{"formula": "Ti5AlSn3", "sg": "P63/mcm", "xc": "r²SCAN", "bulk modulus K [GPa]": 112}
{"formula": "monoclinic TlF₃·H₂O", "sg": "Cm", "xc": "r²SCAN+rVV10", "bulk modulus K [GPa]": 60}
{"formula": "hexagonal MoNbS₃", "sg": "P6₃22", "xc": "r²SCAN", "bulk modulus K [GPa]": 119}
{"formula": "orthorhombic Zn₂N₄", "sg": "Pna2₁", "xc": "r²SCAN", "bulk modulus K [GPa]": 72}
{"formula": "monoclinic MnSbS₂Br", "sg": "C2/m", "xc": "r²SCAN+U+rVV10", "bulk modulus K [GPa]": 41}
{"formula": "orthorhombic TiB₃O₆", "sg": "Pnma", "xc": "r²SCAN", "bulk modulus K [GPa]": 43}
{"formula": "triclinic V₁₂TiN₃", "sg": "P1̄", "xc": "r²SCAN", "bulk modulus K [GPa]": 210}
{"formula": "orthorhombic ZrHf₂Ge₃", "sg": "Pnma", "xc": "r²SCAN", "bulk modulus K [GPa]": 135}
{"formula": "cubic InAuZr", "sg": "F4̄3m", "xc": "r²SCAN", "bulk modulus K [GPa]": 119}
{"formula": "hexagonal Ti₂BN", "sg": "P6₃/mmc", "xc": "r²SCAN", "bulk modulus K [GPa]": 235}
{"formula": "tetragonal SnCr₂O₆", "sg": "P4₂/mnm", "xc": "r²SCAN", "bulk modulus K [GPa]": 237}
{"formula": "monoclinic TiHf₈ScN₁₂", "sg": "P2/m", "xc": "r²SCAN", "bulk modulus K [GPa]": 225}
{"formula": "tetragonal platinum(II) sulfide", "xc": "r²SCAN+rVV10", "bulk modulus K [GPa]": 150}
{"formula": "zircon thorium germanate", "xc": "r²SCAN", "bulk modulus K [GPa]": 168, "experimental value": "bulk modulus = 184 GPa (zircon, 300 K, high-pressure powder x-ray diffraction)"}
{"formula": "orthorhombic Bi₇PdZr₃", "sg": "Pnma", "xc": "r²SCAN", "bulk modulus K [GPa]": 81}
{"formula": "cubic Al₂CuPd", "sg": "Fm3̄m", "xc": "r²SCAN", "bulk modulus K [GPa]": 156}